Computed values

Compound	Symmetry	System	experiment	Theory	K0 [GPa]
hexagonal MnBC	P-6m2	-	-	MACE-MPA-0 (machine-learned potential)	235
trigonal lanthanum yttrium nitride (LaY2N3)	P-3m1	-	-	DFT (PBEsol)	155
B2 FeCo	-	-	bulk modulus 188 GPa (300 K)	DFT (PBE)	191
orthorhombic iridium cobalt silicide (IrCo2Si6)	Immm	-	-	PET-OMat-S (machine-learned potential)	179
NaCl-type boron arsenide	-	-	BAs (zinc blende, F-43m): bulk modulus 148 GPa	GFN1-xTB (tight binding)	161
Al (aluminum)	-	initially FCC	bulk modulus 70 GPa (approximate)	DFT-LDA	85
Pt (platinum)	-	-	bulk modulus 276 GPa (fcc, 298 K, annealed)	DFT (PBE)	253
tetragonal intermetallic RuNiAl3	I4mm	-	-	DFT (PBE)	159
rhombohedral RbMg2BO3F2	R32	-	-	SevenNet-l3i5 (machine-learned potential)	26
hexagonal ordered In0.5Ga0.5S	P-6m2	-	-	vdW-DF-cx	35
Na6LiAuS4	C2/m	-	-	PET-MAD-S 1.6 (machine-learned potential)	30
cubic intermetallic CaIn	Pm-3m	-	-	MACE-MPA-0 (machine-learned potential)	31